Benchmark for Th2Ga (I4/mcm)

Lattice constant a. Calculations give 7.539 Å with r2SCAN meta-GGA. Experiment gives 7.471 Å (CuAl2 type).

Lattice constant c. Calculations give 5.852 Å with r2SCAN meta-GGA. In the lab it is 5.95 Å (diffraction).

Volume. Calculations give 27.32 Å³/atom with PET-MAD-S 1.6 (machine-learned potential), 27.68 Å³/atom with r²SCAN+SOC, 27.76 Å³/atom with DFT (PBE), 26.48 Å³/atom with DFT (PBEsol), 27.72 Å³/atom with r2SCAN meta-GGA, 27.39 Å³/atom with r²SCAN+D4 and 27.34 Å³/atom with r²SCAN+rVV10. Measurements give 27.75 Å³/atom (diffraction).